Computed values

Task: estimate the DFT-PBEsol result for tetragonal Zr₂LaKO₆ [P4/mmm, #123].
Answer: cell parameter a 4.093 Å, unit-cell parameter c 8.306 Å, ρ 5.446 g cm⁻³ and mean nearest-neighbor separation 2.217 Å

Q: What does DFT-PBE give for tetragonal HfO₂ [P4₂/nmc, #137] (P = 2 GPa)?
A: The cell parameter a is 3.596 Å, the unit-cell parameter c is 5.200 Å and the ρ is 10.40 g cm⁻³.
Measurements on HfO2 (phase not stated) at ambient pressure find a density of 10.108 g/cm³ (X-ray diffraction).

Q: What does DFT-PBEsol give for Te3SeO12 [P4/m] (at 5 GPa)?
A: The cell parameter a is 5.090 Å, the unit-cell parameter c is 7.431 Å, the ρ is 5.639 g cm⁻³, the mean nearest-neighbor separation is 1.844 Å, the d_min(Te–first shell) is 1.857 Å and the maximum first-shell bond length around tellurium is 1.943 Å.

Task: estimate the PBE+U result for Li4VO4F [Cc].
Answer: cell parameter a 6.034 Å, unit-cell parameter b 8.554 Å, unit-cell parameter c 8.921 Å and angle between the a and c axes of the conventional cell 90.40 degrees

Task: estimate the DFT (LDA) result for α-Ge₃N₄ ((0001) in-plane biaxial strain of +4.5%).
Answer: cell parameter a 8.570 Å, unit-cell parameter c 5.767 Å, ρ 4.960 g cm⁻³, mean nearest-neighbor separation 1.859 Å, d_min(Ge–first shell) 1.849 Å and maximum first-shell bond length around germanium 1.898 Å
As measured, unstrained Ge3N4 (P31c) has a = 8.202, c = 5.941 Å (powder). As measured, unstrained Ge3N4 (α, P31c) has a density of 5.25 g/cm³.

Task: estimate the PBE+D3(BJ) result for monoclinic PbSiCl₆ [C2, #5] (under uniaxial strain of -2.4% in the [100] direction).
Answer: cell parameter a 6.524 Å, unit-cell parameter b 12.15 Å, unit-cell parameter c 6.084 Å, ρ 3.343 g cm⁻³, mean nearest-neighbor separation 2.311 Å and d_min(Cl–first shell) 2.209 Å

Q: What does DFT-PBEsol give for trigonal SnSi₄C₃Ge₂ [P3m1, #156]?
A: The cell parameter a is 3.465 Å, the unit-cell parameter c is 14.73 Å, the ρ is 4.472 g cm⁻³ and the mean nearest-neighbor separation is 2.015 Å.

Q: What does DFT-PBEsol give for Al6PAs2Sb3 [P3m1] (+0.75% biaxial strain in the (0001) plane)?
A: The cell parameter a is 4.194 Å, the unit-cell parameter c is 20.36 Å, the ρ is 3.789 g cm⁻³, the mean nearest-neighbor separation is 2.517 Å, the d_min(As–first shell) is 2.463 Å and the maximum first-shell bond length around arsenic is 2.533 Å.

Q: What does DFT (LDA) give for tetragonal WTiO₅ [I4mm, #107]?
A: The cell parameter a is 5.103 Å, the unit-cell parameter c is 9.187 Å, the ρ is 4.328 g cm⁻³ and the mean nearest-neighbor separation is 1.840 Å.

Task: estimate the DFT-PBEsol result for delta2-MoN.
Answer: cell parameter a 2.831 Å, unit-cell parameter c 5.646 Å, ρ 9.319 g cm⁻³ and mean nearest-neighbor separation 2.160 Å
In the lab, MoN (hexagonal) shows a density of 9.18 g/cm³ (theoretical density).

Task: estimate the rev-vdW-DF2 result for MnPS3 [C2/m] (-0.5% biaxial strain in the (001) plane).
Answer: cell parameter a 5.963 Å, unit-cell parameter b 10.34 Å, unit-cell parameter c 6.705 Å, ρ 3.059 g cm⁻³, mean nearest-neighbor separation 2.146 Å and d_min(S–first shell) 2.042 Å
In experiments on MnPS3 (monoclinic layered, C2/m), a = 6.077, b = 10.55, c = 6.805 Å (powder XRD, on the paper's own axes).

Task: estimate the DFT (r2SCAN) result for orthorhombic In₅CuS₄Se₄ [Cmm2, #35] (under uniaxial strain of -3% in the [010] direction).
Answer: cell parameter a 7.981 Å, unit-cell parameter b 7.952 Å, unit-cell parameter c 11.53 Å, ρ 4.910 g cm⁻³, mean nearest-neighbor separation 2.461 Å and d_min(In–first shell) 2.449 Å

Q: What does PBE+D3(BJ) give for orthorhombic As [Cmce, #64] (P = 0.5 GPa)?
A: The cell parameter a is 3.744 Å, the unit-cell parameter b is 10.79 Å, the unit-cell parameter c is 4.231 Å, the ρ is 5.823 g cm⁻³, the mean nearest-neighbor separation is 2.492 Å and the d_min(As–first shell) is 2.492 Å.
Experiment gives As (arsenolamprite, Cmce) at ambient pressure a density of 5.577 g/cm³ (calculated from X-ray cell). Experiment gives As (orthorhombic black-phosphorus type, Cmce) a = 3.64, b = 11.09, c = 4.46 Å (X-ray diffraction, on the paper's own axes).

Q: What does PBE+U give for monoclinic VMn₅Ni₂O₁₂ [C2/m, #12]?
A: The cell parameter a is 10.11 Å, the unit-cell parameter b is 7.967 Å, the unit-cell parameter c is 7.043 Å and the angle between the a and c axes of the conventional cell is 133.5 degrees.

Q: What does DFT-PBE give for Na2CuF4 [P21/c] (+3% uniaxial strain along [010])?
A: The cell parameter a is 3.331 Å, the unit-cell parameter b is 9.709 Å, the unit-cell parameter c is 5.673 Å, the ρ is 3.363 g cm⁻³, the mean nearest-neighbor separation is 2.053 Å and the d_min(Na–first shell) is 2.315 Å.
Measurements on Na2CuF4 (P21/c) find a = 3.267 Å (single crystal, single-crystal X-ray diffraction, on the paper's own axes).

Task: estimate the DFT-PBEsol result for MnP-type NiSi.
Answer: cell parameter a 5.082 Å, unit-cell parameter b 3.376 Å, unit-cell parameter c 5.506 Å, ρ 6.103 g cm⁻³, mean nearest-neighbor separation 2.264 Å and d_min(Si–first shell) 2.264 Å
As measured, it has a = 5.182, b = 3.334, c = 5.619 Å (powder X-ray diffraction, on the paper's own axes) and a density of 5.86 g/cm³ (B31 (MnP type)).